Simulation summary

When Nb3Au (Pm-3n) is measured, the volume is 17.66 Å³/atom (diffraction). Within GGA-PBEsol, Nb3Au [Pm-3n] is found to have an atomic volume of 17.3 A^3/atom.
ErGeS [P4/nmm, #129] was studied in r²SCAN, where its atomic volume equals 20.5 A^3/atom.
In$_{3}$Ga$_{3}$Sb$_{2}$P$_{4}$ [Cm, #8] (+0.8% biaxial strain in the (001) plane) was studied in CHGNet 0.3.0+D3(BJ) (machine-learned potential), where its atomic volume equals 24.7 A^3/atom.
ordered HgS$_{0.5}$Se$_{0.5}$ [Pmc2$_{1}$, #26] was studied in PET-OMat-S+D3(BJ) (machine-learned potential), where its atomic volume equals 27.7 A^3/atom.
InVSe$_{2}$ [P$\bar{6}$m2, #187] was studied in r²SCAN, where its atomic volume equals 21.6 A^3/atom.
Within GGA-PBEsol, LuB$_{6}$ (lutetium hexaboride) [Pm$\bar{3}$m, #221] is found to have an atomic volume of 9.5 A^3/atom.
Y$_{2}$Fe$_{2}$CSi$_{2}$ [C2/m, #12] was studied in mBEEF, where its atomic volume equals 15.2 A^3/atom.
zinc blende magnesium selenide (+2.4% biaxial strain in the (001) plane) was studied in DFT-LDA, where its atomic volume equals 25.6 A^3/atom.
Within HSE12s, Ti$_{3}$Pd$_{5}$ [P4/mmm, #123] is found to have an atomic volume of 15.2 A^3/atom.
Within MACE-MPA-0 (machine-learned potential), SnSi3 [C2/m] is found to have an atomic volume of 23.8 A^3/atom.
Within CHGNet 0.3.0 (machine-learned potential), SrCuTeF [P4/nmm] (-2.4% uniaxial strain along [100]) is found to have an atomic volume of 21.5 A^3/atom.
Hf$_{3}$Al$_{2}$B$_{4}$ [R32, #155] (+0.8% uniaxial strain along [1-100]) was studied in r²SCAN, where its atomic volume equals 12.4 A^3/atom.
Al4P3Sb [P3m1] was studied in MACE-MPA-0 (machine-learned potential), where its atomic volume equals 22.7 A^3/atom.
ZrPd$_{2}$O$_{6}$ [P$\bar{3}$1m, #162] was studied in SevenNet-l3i5 (machine-learned potential), where its atomic volume equals 11.9 A^3/atom.
Sr$_{4}$GeS$_{5}$ [I4, #79] was studied in PET-OMat-S (machine-learned potential), where its atomic volume equals 26.9 A^3/atom.
Within MACE-MPA-0 (machine-learned potential), CaTiPd2 [P4/mmm] is found to have an atomic volume of 18.8 A^3/atom.
Within MACE-MPA-0 (machine-learned potential), ordered In₀.₂₅Ga₀.₂₅Al₀.₅Sb₀.₇₅As₀.₂₅ [Cm] is found to have an atomic volume of 23.8 A^3/atom.
Measurements on MgTiO3 (R-3) find a volume of 10.25 Å³/atom (diffraction). lithium niobate-type magnesium titanate was studied in optB88-vdW, where its atomic volume equals 10.3 A^3/atom.
Within r²SCAN, ordered In$_{0.5}$Al$_{0.5}$Se [R3m, #160] is found to have an atomic volume of 23.3 A^3/atom.
In experiments on unstrained Na2HgO2 (I4/mmm), the volume is 15.49 Å³/atom (diffraction). Within PET-OMAD-S+D3(BJ) (machine-learned potential), Na$_{2}$HgO$_{2}$ [I4/mmm, #139] (-1% uniaxial strain along [100]) is found to have an atomic volume of 14.6 A^3/atom.
Mg$_{3}$Pt$_{2}$Au [P4/mmm, #123] (-1.5% biaxial strain in the (110) plane) was studied in GGA-PBEsol, where its atomic volume equals 15.7 A^3/atom.
Within rev-vdW-DF2, ScGe$_{2}$GaSe$_{5}$ [P3m1, #156] is found to have an atomic volume of 23.1 A^3/atom.
Within r²SCAN, MgZnSi [F$\bar{4}$3m, #216] is found to have an atomic volume of 17.6 A^3/atom.
Mg$_{3}$Zr [P4/mmm, #123] was studied in r²SCAN, where its atomic volume equals 22.1 A^3/atom.
Within MACE-MPA-0 (machine-learned potential), Ti4ZnInP2 [P-6m2] is found to have an atomic volume of 17.3 A^3/atom.
CoPtSi$_{2}$ [Pmc2$_{1}$, #26] was studied in GGA-PBEsol, where its atomic volume equals 13.1 A^3/atom.
Within Stillinger-Weber (force field), CdZn$_{3}$Se$_{3}$Te [R3m, #160] is found to have an atomic volume of 25.3 A^3/atom.
Experimentally, Ag3In (Pm-3m) has a volume of 17.79 Å³/atom (diffraction). L12 Ag$_{3}$In was studied in HSE, where its atomic volume equals 18.7 A^3/atom.
Within HISS, FrPtO$_{2}$ [Cmcm, #63] is found to have an atomic volume of 25.8 A^3/atom.
La$_{2}$Sc$_{3}$P$_{4}$As [Imm2, #44] (+0.8% biaxial strain in the (010) plane) was studied in r²SCAN, where its atomic volume equals 23.2 A^3/atom.
Ti$_{3}$As$_{4}$ [I$\bar{4}$3d, #220] was studied in HSE, where its atomic volume equals 16.6 A^3/atom.
ordered Mg$_{3}$Ga$_{0.5}$Al$_{0.5}$ [Amm2, #38] was studied in r²SCAN, where its atomic volume equals 20.5 A^3/atom.